Computed values

| crystal | space group | system | theory | remark | result | measured |
|---|---|---|---|---|---|---|
| orthorhombic BaSrHgSb₂ | Cmc2₁ | - | LDA | doubtful: it includes the strain energy of another functional's geometry | formation energy per atom -0.88 eV/atom | - |
| tetragonal CsNaLiTaS₄ | I4̄ | - | rSCAN | - | formation energy per atom -1.41 eV/atom | - |
| tetragonal MgRu₂Al₃ | P4/mmm | - | GGA-PBEsol | - | elastic tensor component C33 130.8 GPa; elastic tensor component C44 105.7 GPa; isotropic Poisson ratio (VRH) 0.214; aggregate compressional wave velocity V_P 6.456 km s⁻¹; isotropic aggregate V_S 3.896 km s⁻¹; Θ_D (elastic) 524.0 K | - |
| orthorhombic Au₂GeSe₂Te | Imm2 | - | PET-OMAD-S (machine-learned potential) | without LO-TO splitting | highest phonon wavenumber at q = 0 (without LO–TO splitting) 239 1/cm | - |
| Mo3S3Se2Te | P3m1 | -0.8% uniaxial strain along [1-100] | r2SCAN+D3(BJ) | - | a 3.255 Å; cell length c 19.29 Å; ρ 6.253 g/cm3; average distance from each atom to its closest neighbor 2.476 Å; shortest S–neighbor distance in the first coordination shell 2.400 Å; longest center-to-vertex distance in the S coordination polyhedron 2.427 Å | - |
| trigonal In₂AlN₃ | P3̄m1 | (0001) plane strained biaxially by +0.8% | r²SCAN | - | lowest zone-center optical phonon frequency (negative if imaginary) 114.3 1/cm; lattice thermal conductivity at 300 K, averaged over x, y and z 6.376 W/m·K; lattice contribution to the thermal conductivity normal to the c axis at 300 K 5.951 W/m·K; c-axis κ_lat at 300 K 7.226 W/m·K; lattice thermal conductivity (κ_xx + κ_yy + κ_zz)/3 at 300 K with one isotope per element 6.379 W/m·K | - |
| SiC | P-6m2 | -3% uniaxial strain along [0001] | r2SCAN+rVV10 | - | atomic volume 13.6 Å3/atom | unstrained SiC (R3m): volume = 10.33 Å³/atom (diffraction) |
| In4GaP5 | Imm2 | - | GGA-PBEsol | - | aggregate compressional wave velocity V_P 4.989 km s⁻¹; isotropic aggregate V_S 2.744 km s⁻¹; Θ_D (elastic) 314.5 K | - |